DFT results

In the lab, VPd2 (Immm) shows a volume of 14.18 Å³/atom (diffraction). Calculations on VPd₂ in Immm, No. 71 with PET-MAD-S 1.6 (machine-learned potential) yield a volume per atom of 14.1 Å³/atom.